Computed values

DFT (PBEsol) predicts that Y substituting for Sn in Cu3Sn [P63/mmc] (1 in 6) has an average DOS within approximately ±0.4 eV of the Fermi level of 0.300 states/eV per atom.

r2SCAN meta-GGA gives Sr substituting for Ca in Ca2Rh3Pt [R-3m] (1 in 8) an average DOS within approximately ±0.4 eV of the Fermi level of 0.770 states/eV per atom.

HSE06 hybrid DFT gives VGa2PO8 [P-4, No. 81] a computed band gap of 5.39 eV.

r²SCAN+SOC predicts that the (100) facet of Ir2NbTiY [I-4m2, No. 119] (6.5 Å film) has a computed band gap of 0.00 eV.

HISS gives a neutral vacant manganese site in a sheet of Mn3RhTe8 (36-atom cell) a net μ_spin per cell of 22.25 μ_B and a largest single-site spin moment (m_max) of 3.936 μ_B.

MACE-MPA-0+D3(BJ) (machine-learned potential) predicts that the (100) facet of Al2InNP2 [I-4m2, No. 119] (3.7 Å film) has a specific surface energy of 0.90 J/m2.

MACE-MPA-0 (machine-learned potential) gives Sn2Ni3Au2 [R-3m, No. 166] a softest optical mode frequency at q = 0 (negative if unstable) of 57.54 cm^-1.

HSE06 hybrid DFT predicts that an antimony-on-magnesium substitution in Zn2CdMg2Te5 [I-4m2, No. 119] (1 in 6) (remark: doubtful: the cells may differ in a second way, such as a distortion that only some of them made, so their differences needn't come from the stated change) has a computed width of the largest electronic gap close to E_F of 0.963 eV and a computed HOMO-LUMO gap of 0.963 eV.

DFT (PBEsol) predicts that the (010) surface of Au9Sn [C2/m] (4.2 Å film) has a computed band gap of 0.00 eV.

r2SCAN meta-GGA predicts that Ca2Cu2Si [C2/c] has a mean atomic volume of 19.5 A^3/atom.

DFT (PBEsol) gives InPt2U2 [P4/mbm, No. 127] (remark: not the ground state) an average DOS within approximately ±0.4 eV of the Fermi level of 2.429 states/eV per atom, a spin polarization P close to the Fermi level of 63.97 % and a largest single-site spin moment (m_max) of 1.536 μ_B.

DFT (PBEsol) predicts that the (001) facet of Sr3SiO [Pnma, No. 62] (3.5 Å film) (remark: doubtful: the gap is so narrow that the bands may be crossed or inverted) has a computed lowest direct band-gap energy E_dir of 0.076 eV. Experimentally, bulk Sr3SiO (Pnma) has a band gap of 0.84 eV (powder, diffuse reflectance).

r2SCAN meta-GGA predicts that a neutral titanium antisite on the silicon site in Rh2TiSi [I4/mmm, No. 139] (32-atom cell) has an average outward relaxation of the first-neighbor shell around the defect of 0.038 Å and a maximum change in position of a host atom of 0.063 Å.

HSE06 hybrid DFT predicts that a neutral Ir vacancy in LaIr4B4 [P42/n] (36-atom cell, from the pure elements) (remark: doubtful: it includes the strain energy of another functional's geometry) has a defect formation energy of 3.01 eV.

r2SCAN meta-GGA gives Pt3ZnMgSi [R3m, No. 160] a bulk modulus B of 172 GPa.

r2SCAN meta-GGA predicts that a neutral vacant selenium site (next to 3 Cd and 3 Sn) in Sn3CdSe4 [R-3m, No. 166] (32-atom cell, from the pure elements) has a defect formation energy of 2.45 eV.

r2SCAN meta-GGA gives a neutral vacant aluminum site (site 2 of 2) in Al2AgLiSe4 [I-4, No. 82] (32-atom cell, from the pure elements) a defect formation energy of 5.51 eV.

TM gives Tl substituting for In in Mg6InSn [P4/mmm] (1 in 8) (remark: doubtful) an average DOS within approximately ±0.4 eV of the Fermi level of 0.437 states/eV per atom.

TASK predicts that a neutral vacant nickel site in InCuNi4 [F-43m, No. 216] (24-atom cell) has an average DOS within approximately ±0.4 eV of the Fermi level of 0.793 states/eV per atom, a spin polarization P close to the Fermi level of -44.81 %, a net μ_spin per cell of 6.737 μ_B and a largest single-site spin moment (m_max) of 0.568 μ_B.

PBEsol+U gives FeCsF4 [P4/nmm, No. 129] (remark: not the ground state) a largest single-site spin moment (m_max) of 3.969 μ_B.

HSE06 hybrid DFT predicts that ZnMgCo4Sc2 [Amm2, No. 38] has an average DOS within approximately ±0.4 eV of the Fermi level of 0.408 states/eV per atom.

HSE06 hybrid DFT gives GaInAg2Mg4S8 [Amm2, No. 38] a strong-absorption onset (α = 10 μm⁻¹) of 4.213 eV, a R(589 nm) of 14.17 %, an index of refraction at 589 nm of 2.207, an imaginary refractive index (589 nm) of 0.000, an index of refraction at 193 nm of 2.575 and an imaginary refractive index (193 nm) of 0.978.

HISS+SOC predicts that the (010) facet of AlInPSb [Cc, No. 9] (4.2 Å film) has a computed lowest direct band-gap energy E_dir of 2.518 eV.

DFT-LDA predicts that the (100) surface of MgNi6In5 [C2/m] (19.6 Å film) has an average DOS within approximately ±0.2 eV of the Fermi level of 0.556 states/eV per atom.

r2SCAN meta-GGA predicts that Cu4LuY3C4 [I-42m, No. 121] has a mean atomic volume of 15.5 A^3/atom.

HSE06+D3 gives InLiI4O12 [P-1, No. 2] a computed band gap of 4.79 eV. Measurements on it find a band gap of 4.27 eV (optical diffuse reflectance).

r2SCAN meta-GGA predicts that neutral interstitial platinum in Al3PtY3Ge2 [P-62m, No. 189] (27-atom cell) has a maximum change in position of a host atom of 0.475 Å.

MACE-MPA-0 (machine-learned potential) gives PtCu3RuTa [R3m, No. 160] a bulk modulus B of 197 GPa.

MACE-MPA-0 (machine-learned potential) gives a selenium-on-bismuth substitution in BiCu2O4 [C2/c, No. 15] (1 in 4) a substitution energy E_sub of 2.62 eV.

r²SCAN+rVV10 predicts that a chromium-on-tungsten substitution in WNb5C3 [P3m1, No. 156] (1 in 4) has an average DOS within approximately ±0.4 eV of the Fermi level of 0.409 states/eV per atom.

r2SCAN meta-GGA predicts that Mo4W5Nb [P4/mmm, No. 123] (remark: doubtful) has an average DOS within approximately ±0.2 eV of the Fermi level of 0.542 states/eV per atom.

HSE06 hybrid DFT predicts that the (001) surface of MgB2C2 [Pnnm] (6.9 Å film) has an ionisation energy of 5.35 eV.